Computed values

DFT (PBEsol) predicts that a 2D slab of CdF2 (+1.6% uniaxial strain along the shortest lattice vector) has a CBM effective mass of 0.56 mₑ. DFT (PBE) gives Li2BC2 in I4/mmm (with the lattice vectors of Sc2BC2) a D(E) averaged from about 0.2 eV below to about 0.2 eV above EF of 0.511 states/eV per atom. PBE+D3(BJ) gives ordered W0.75Mo0.25S2 in P-6m2 (at 8 GPa) a cell parameter a of 3.092 Å, a unit cell dimension c of 22.83 Å, a volumetric mass density of 7.940 g cm⁻³, an avg. NN distance rNN of 2.383 Å, a d_min(W–first shell) of 2.385 Å and a maximum first-shell bond length around tungsten of 2.385 Å. vdW-DF-C09 gives NaBaZrBiO6 in F-43m (biaxially strained by +0.5% in the (001) plane) a computed minimum vertical band gap of 1.193 eV. DFT (r2SCAN) predicts that ordered Mg0.75Zn0.25O in Cmmm has a computed minimum vertical band gap of 3.959 eV. DFT (PBE) gives Li2PbAl in P4/mmm (remark: without LO-TO splitting) a top zone-centre optical mode of 338 cm⁻¹. r²SCAN+D3(BJ)-ATM+SOC gives ZrTaNbVC4 in R3m (biaxially strained by +1% in the (0001) plane) a D(EF) of 0.424 states/eV per atom. rev-vdW-DF2 predicts that Ca2GaPb in Amm2 has a V/N of 29.4 A^3/atom. DFT (PBEsol) gives Hf3Ti2Ga3 in P63/mcm (biaxially strained by -0.8% in the (0001) plane) a cell parameter a of 7.721 Å, a unit cell dimension c of 5.412 Å, a volumetric mass density of 9.989 g cm⁻³, an avg. NN distance rNN of 2.702 Å, a d_min(Hf–first shell) of 2.701 Å and a maximum first-shell bond length around hafnium of 3.286 Å. r²SCAN+D3(BJ) gives PtBi2 in P31m a cell parameter a of 6.595 Å, a unit cell dimension c of 6.187 Å, a volumetric mass density of 13.10 g cm⁻³ and an avg. NN distance rNN of 2.781 Å. Experiment gives PtBi2 (P31m) a = 6.571, c = 6.171 Å (trigonal layered, noncentrosymmetric P31m, single crystal, single-crystal X-ray diffraction). Experiment gives PtBi2 (pyrite, Pa-3) a density of 13.526 g/cm³ (298 K). HSE03 gives BaTiS3 in R3m a computed minimum vertical band gap of 1.364 eV. In experiments on BaTiS3 (quasi-1D hexagonal, P63cm), the band gap is 0.28 eV (optical absorption). vdW-DF-C09 predicts that InLi3H8N4 in I-4 (remark: doubtful: it includes the strain energy of another functional's geometry) has an E_form of -0.48 eV/atom. r²SCAN+D3(BJ) gives TlGaS2 in P3m1 an E_form of -0.49 eV/atom. PBE+D3(BJ) predicts that In2SeS in Pm (+1.2% biaxial strain in the (001) plane) (remark: doubtful: the gap is so narrow that the bands may be inverted) has a CBM effective mass of 0.07 mₑ. DFT (r2SCAN) gives Ti3CN2 in C2/m a D(E) averaged from about 0.4 eV below to about 0.4 eV above EF of 0.346 states/eV per atom. DFT (PBE) gives InGa2P2As in Imm2 a V/N of 23.8 A^3/atom. MACE-MPA-0 (machine-learned potential) gives Ti2Nb3N5 in R-3m a G_Hill of 120.7 GPa, a Young's modulus (Voigt–Reuss–Hill average) of 318.4 GPa, an elastic tensor component C11 of 471.9 GPa, an elastic tensor component C12 of 192.0 GPa, an elastic tensor component C13 of 247.4 GPa and an elastic tensor component C33 of 338.4 GPa. DFT (PBE) predicts that TiNb3Al2C2 in P3m1 ((0001) in-plane biaxial strain of +2.4%, no out-of-plane cell relaxation) has a D(E) averaged from about 0.2 eV below to about 0.2 eV above EF of 0.431 states/eV per atom. DFT (r2SCAN) predicts that TaW in Cmmm (+3% uniaxial deformation along [100]) has a lowest zone-center optical phonon frequency (negative if imaginary) of 143.3 cm⁻¹. r²SCAN+rVV10 gives Zr3Si4C3Ge4 in R3m an E_form of 0.16 eV/atom. DFT (PBEsol) gives IrCo2NiAl4 in Pmmm (biaxially strained by -1.5% in the (001) plane) a maximum first-shell bond length around cobalt of 2.475 Å and a lattice strain perpendicular to the (001) planes of 2.225 %. rigid-ion Morse (force field) predicts that cubic perovskite SrTiO3 (+1% uniaxial deformation along [110]) has an energy difference ΔE with respect to the unstrained lattice of 0.936 meV/atom and a uniaxial stress (tension positive) of 2.469 GPa. vdW-DF-cx predicts that Sc2AlAs3 in P-6m2 has a V/N of 20.2 A^3/atom. DFT (PBEsol) predicts that Sr2ZrPbO6 in Fm-3m has a CBM effective mass of 0.38 mₑ.